DFT results

Task: estimate the DFT-PBEsol result for Mn6C2O [P-421m, #113].
Answer: density of states within about 0.4 eV of the Fermi level 0.929 states/eV per atom, spin polarisation near the Fermi level 6.52 %, largest spin moment on one atom 1.870 μB and energy relative to the P42/mnm order 17.08 meV/atom

Q: What does DFT-r2SCAN give for Ti2ZnN (titanium zinc nitride) [Cmcm, #63]?
A: The density of states within about 0.2 eV of the Fermi level is 0.521 states/eV per atom.

Q: What does PBEsol+DMFT give for intermetallic Ni2CuSn [P4/mmm, #123]?
A: The largest lasting moment of a d shell in the paramagnet is 0.065 μB, the largest instantaneous moment of a d shell is 0.964 μB and the mass enhancement of the quasiparticles is 1.324.

Task: estimate the DFT-PBEsol result for CsPH [C2/m] (on the lattice of CsAsH).
Answer: shear modulus (Hill average) 4.47 GPa, Young's modulus (Hill average) 11.19 GPa, Poisson's ratio (Hill average) 0.253, longitudinal speed of sound in a polycrystal 2.015 km/s and transverse speed of sound in a polycrystal 1.159 km/s

Q: What does mBEEF give for Y3In3Si (yttrium indium silicide) [Imm2, #44] (remark: doubtful: the average over energy may be far from the value at the Fermi level itself, and can even change the other way)?
A: The density of states within about 0.2 eV of the Fermi level is 0.719 states/eV per atom.

Task: estimate the DFT-PBEsol result for a 2D form of SnMgSSe (remark: doubtful).
Answer: electron affinity 4.23 eV

Task: estimate the DFT-r2SCAN result for intermetallic Li4RhAg3 [R-3m, #166].
Answer: volume 14.2 Å³/atom

Task: estimate the DFT-HSE06 result for hcp lutetium (+1.5% uniaxial strain along [11-20], other dimensions held) (remark: without LO-TO splitting).
Answer: highest zone-center phonon 123 cm-1

Task: estimate the rev-vdW-DF2+SOC result for intermetallic TaFe2 [Fd-3m, #227].
Answer: magnetic moment 0.88 μB/atom

Task: estimate the DFT-PBEsol result for Rb2CdSiTe4 [I-42m, #121].
Answer: formation energy -0.58 eV/atom

Task: estimate the BEEF-vdW result for Sn3VSe3Te5 [P3m1, #156].
Answer: density of states within about 0.4 eV of the Fermi level 0.604 states/eV per atom, spin polarisation near the Fermi level 19.82 % and largest spin moment on one atom 1.781 μB

Q: What does DFT-r2SCAN give for Ba3Fe2PbO9 [P-3m1] (remark: not the ground state; doubtful)?
A: The spin polarisation near the Fermi level is 72.83 %.

Task: estimate the r²SCAN+SOC result for Cd3S2Se [R3m, #160].
Answer: electron effective mass 0.13 m_e

Q: What does PET-MAD-S 1.6+D3(BJ) (machine-learned potential) give for germanium tetrabromide [C2/c, #15]?
A: The volume is 34.3 Å³/atom.
In experiments on GeBr4 (P21/c), the volume is 34.68 Å³/atom (93 K, diffraction).

Task: estimate the r²SCAN+rVV10 result for ZrNbSe3Te [Pm] (+3% biaxial strain in the (001) plane, other dimensions held).
Answer: mean distance to the nearest neighbour 2.681 Å, shortest distance from Te to its first shell of neighbours 2.818 Å and longest distance from Te to its first shell of neighbours 2.919 Å

Q: What does PET-MAD-S 1.6+D3(BJ) (machine-learned potential) give for Be2HgZn2Te5 (beryllium mercury zinc telluride) [I-4m2, #119]?
A: The lowest optical phonon at the zone centre (negative if imaginary) is 27.96 cm⁻¹.

Task: estimate the DFT-r2SCAN result for Sc2Ti6N (scandium titanium nitride) [Fm-3m, #225] (+3% uniaxial strain along [001]).
Answer: volume 17.0 Å³/atom

Q: What does rev-vdW-DF2 give for BaRh2Sb2 [I4/mmm] (remark: doubtful: it includes the strain energy of another functional's geometry)?
A: The formation energy is -0.55 eV/atom.

Q: What does DFT-PBEsol give for intermetallic Zr3Co2Cu3 [P-62m, #189]?
A: The formation energy is -0.23 eV/atom.

Task: estimate the SCAN+rVV10 result for CoCuSb3 (cobalt copper antimonide) [P63mc, #186].
Answer: density of states within about 0.2 eV of the Fermi level 0.591 states/eV per atom

Task: estimate the SCAN+rVV10 result for ordered GaTe0.5Se0.5 [P-6m2, #187].
Answer: formation energy -0.44 eV/atom

Q: What does DFT-HSE06 give for cadmium hafnate [R3, #146] (R3 order with 88% unlike pairs)?
A: The formation energy is -2.64 eV/atom.

Task: estimate the r²SCANh result for ScOI [C2/m].
Answer: calculated band gap 3.01 eV

Task: estimate the MS-B86bl result for Ti5Mo4 [P-3m1] (+2.4% biaxial strain in the (10-10) plane).
Answer: density of states within about 0.2 eV of the Fermi level 1.197 states/eV per atom